Computed values

According to HSEsol, Rb2CuAuBr6 in I4/mmm has a computed E<sub>g</sub>^dir of 1.22 eV, a computed band gap including spin-orbit coupling of 1.22 eV, a calculated density of 4.88 g/cm3 and an energy relative to competing phases of 8 meV/atom.

According to DFT (PBE), Li2ZrS3 in C2/m has a computed E<sub>g</sub>^dir of 1.26 eV.

According to DFT (PBE), EuSiN2 in P21/c has a computed E<sub>g</sub>^dir of 0.26 eV.

According to HSE06 hybrid DFT, RbNaTe3 in Cmc21 has a computed E<sub>g</sub>^dir of 1.45 eV.

At the HSE06 hybrid DFT level, TlF (thallium(I) fluoride) in I4<sub>1</sub>/amd shows a computed E<sub>g</sub>^dir of 4.29 eV.

According to r2SCAN meta-GGA, Ag2Cu2O3 in I41/amd has a computed E<sub>g</sub>^dir of 0.87 eV. In experiments on Ag2Cu2O3 (I41/amd), the optical gap is 2.2 eV (direct, RF magnetron sputtered film).

At the HSE06 hybrid DFT level, K<sub>3</sub>Cl<sub>7</sub> in C2/m shows a computed E<sub>g</sub>^dir of 3.55 eV.

According to HSE06 hybrid DFT, BaTiS<sub>3</sub> (barium titanium sulfide) in Cm has a computed E<sub>g</sub>^dir of 1.17 eV. Experiment gives BaTiS3 (quasi-1D hexagonal, P63cm) a band gap of 0.28 eV (optical absorption).

At the r²SCAN+U level, Li<sub>2</sub>CoTcO<sub>4</sub> in P-1 shows a computed E<sub>g</sub>^dir of 1.76 eV.

According to HSE06 hybrid DFT, RbCuZrSe<sub>3</sub> in Cmcm has a computed E<sub>g</sub>^dir of 1.02 eV. In the lab, it shows a band gap of 0.95 eV (diffuse reflectance).

At the HSE06 hybrid DFT level, Mg<sub>5</sub>SnTe<sub>3</sub> in R3m shows a computed E<sub>g</sub>^dir of 1.22 eV.

According to HSE06 hybrid DFT, Ba<sub>2</sub>SbBr in Fm-3m has a computed E<sub>g</sub>^dir of 1.93 eV.

At the HSEsol level, KMgInAs<sub>2</sub> in P2/m shows a computed E<sub>g</sub>^dir of 1.18 eV, a calculated density of 4.07 g/cm3 and an energy relative to competing phases of -26 meV/atom.

According to r²SCAN+rVV10, LiRuWO<sub>6</sub> in Pbcn has a computed E<sub>g</sub>^dir of 0.90 eV.

At the HSE06 hybrid DFT level, ordered Mg<sub>0.5</sub>Zn<sub>0.5</sub>S in Pna2<sub>1</sub> shows a computed E<sub>g</sub>^dir of 4.03 eV.

According to HSE06 hybrid DFT, HgPdO<sub>2</sub> in C2/m has a computed E<sub>g</sub>^dir of 2.47 eV.

According to HSE06 hybrid DFT, NaLi<sub>2</sub>AlF<sub>6</sub> in R3 has a computed E<sub>g</sub>^dir of 10.27 eV.

At the HSE06 hybrid DFT level, MgCN<sub>2</sub> (magnesium cyanamide) in P6<sub>3</sub>/mmc shows a computed E<sub>g</sub>^dir of 5.39 eV.

According to DFT (PBE), Er<sub>2</sub>YO<sub>4</sub>I in Cmcm (remark: 4f levels left out) has a computed E<sub>g</sub>^dir of 4.39 eV.

According to HSE06+D3, Pb<sub>2</sub>ZrO<sub>6</sub> in P-31m has a computed E<sub>g</sub>^dir of 2.55 eV, a calculated density of 7.89 g/cm3 and an energy relative to competing phases of 310 meV/atom.

According to HSE06 hybrid DFT, SrMgF<sub>4</sub> (strontium magnesium fluoride) in Cmc2<sub>1</sub> has a computed E<sub>g</sub>^dir of 9.23 eV.

At the HSE06 hybrid DFT level, RbCuPdSe<sub>5</sub> in P2<sub>1</sub>/m shows a computed E<sub>g</sub>^dir of 1.85 eV.

At the r²SCAN+rVV10 level, H3AsO4 in P1 (no spin) shows a computed E<sub>g</sub>^dir of 4.43 eV.

According to HSE06 hybrid DFT, Ag<sub>5</sub>AsS<sub>4</sub>Br<sub>2</sub> in Amm2 has a computed E<sub>g</sub>^dir of 2.03 eV.

According to HSEsol, Cu2Mg2Se2S in P-3m1 (no spin) has a computed E<sub>g</sub>^dir of 1.74 eV and a calculated density of 4.95 g/cm3.

According to HSE06 hybrid DFT, Cs<sub>2</sub>KAsF<sub>6</sub> in Fm-3m has a computed E<sub>g</sub>^dir of 5.99 eV, a calculated density of 4.05 g/cm3 and an energy relative to competing phases of 47 meV/atom.

According to HSE06 hybrid DFT, KSrSb in P6<sub>3</sub>/mmc has a computed E<sub>g</sub>^dir of 1.12 eV.

At the HSE06 hybrid DFT level, NaAuS<sub>2</sub> in P4/mbm shows a computed E<sub>g</sub>^dir of 1.94 eV.

According to r2SCAN meta-GGA, beta-manganese(II) sulfide has a computed E<sub>g</sub>^dir of 2.17 eV.

According to HSE06 hybrid DFT, RbAgHfF<sub>6</sub> in Cc has a computed E<sub>g</sub>^dir of 5.53 eV.

According to r²SCAN+rVV10, KLaVO<sub>4</sub> in P4/nmm has a computed E<sub>g</sub>^dir of 0.96 eV.

According to HSE06 hybrid DFT, Ba<sub>2</sub>LaPuO<sub>6</sub> in Fm-3m has a computed E<sub>g</sub>^dir of 3.30 eV.